compound	symmetry	case	measured	theory	remark	result
Ba3BPO3	P63/mmc	-	-	MS-PBEl	-	formation energy -2.29 eV/atom
Ba3Lu4O9	R3	+1.2% equibiaxial strain in (10-10)	-	DFT-r2SCAN	-	lowest optical phonon at the zone centre (negative if imaginary) 28.84 cm⁻¹; mean electronic relative permittivity 3.992; long-wavelength refractive index (mean over directions) 1.998
Y2PtGa	Amm2	-	-	MS-PBEl	-	density of states within about 0.4 eV of the Fermi level 0.755 states/eV per atom
Na2LaBiTe3S	Pm	-	-	DFT-r2SCAN	-	theoretical band gap 1.83 eV
ordered AgAlS0.5Te0.5Se	C2	+0.5% equibiaxial strain in (001)	-	DFT-r2SCAN	-	lattice constant a 12.46 Å; lattice constant b 6.038 Å; lattice constant c 6.028 Å; density 4.835 g/cm³; mean distance to the nearest neighbour 2.419 Å; shortest distance from Ag to its first shell of neighbours 2.550 Å
Zn2Sb2O7	C2/m	-	-	r2SCAN-L	-	electron effective mass 0.28 m_e
ZrPd2Au	I4/mmm	-	-	EAM (force field)	-	shear modulus (Hill average) 24.46 GPa; Young's modulus (Hill average) 69.73 GPa; elastic constant C11 165.4 GPa; elastic constant C12 149.5 GPa; elastic constant C13 149.6 GPa; elastic constant C33 171.2 GPa
delta-Pd2Al3	-	-	-	DFT-r2SCAN	without LO-TO splitting	highest zone-center phonon 338 cm-1
Sn2C3Si3	R3m	-	-	DFT-r2SCAN	-	density 4.392 g/cm³; mean distance to the nearest neighbour 2.062 Å; lattice constant a 3.640 Å; lattice constant c 35.35 Å; mean distance from the C site to its 4 nearest neighbours 2.115 Å
ordered Hf0.25Ti0.75O2	C222	-	-	WC	-	volume 12.0 Å³/atom
La5YIn2N2	I4/mmm	-	-	r2SCAN+SOC	-	theoretical band gap 0.00 eV
ScInGaAl3P6	P3	-	-	DFT-PBEsol	-	electron effective mass 0.53 m_e
CsLiSe	P-6m2	-	-	DFT-PBEsol	-	long-wavelength refractive index (mean over directions) 2.071; birefringence (extraordinary less ordinary index) 0.126
SrPdAuAg	I-4m2	-	-	DFT-r2SCAN	-	theoretical band gap 0.00 eV
SnGe2Te3	Cm	-	-	rev-vdW-DF2	-	theoretical band gap 0.30 eV
Zn6Se2TeS3	P1	-	-	DD-r2SCANH	-	theoretical smallest direct gap 2.864 eV
ordered Cs0.5Rb1.5Te	P-4m2	-	-	DFT-HSE06	-	theoretical smallest direct gap 2.614 eV
CaNiAgSi2	I-4m2	-	-	DFT (LDA)	-	volume 16.3 Å³/atom
Ca2FeO3	Immm	on the lattice of Sr2FeO3	-	DFT (LDA)	-	magnetic moment 0.44 μB/atom
InAl5P6	P3m1	-	-	DFT-PBEsol	-	static dielectric constant 11.0
Hf3TaCN3	P4/mmm	-	-	DFT (LDA)	-	theoretical band gap 0.00 eV
monoclinic InSe	-	under +3.38% shear between [010] and [100]	unstrained InSe (phase not stated): band gap 1.26 eV (bulk)	HSE06+D3(BJ)	-	theoretical band gap 1.35 eV
B19 TiPd	Pmma	-	TiPd (Pm-3m): volume 16.08 Å³/atom (diffraction)	DFT-r2SCAN	-	volume 15.4 Å³/atom
TaSi	I41/amd	with the lattice vectors of TaAl	-	DFT-PBEsol	-	density of states within about 0.2 eV of the Fermi level 0.765 states/eV per atom; mean Fermi velocity 4.310 10⁵ m/s; Drude plasma energy (mean over directions) 5.825 eV; Drude plasma energy (in the basal plane) 5.875 eV; Drude plasma energy (along c) 5.722 eV; resistivity times mean free path, ρλ (mean over directions) 8.225 10⁻¹⁶ Ω m²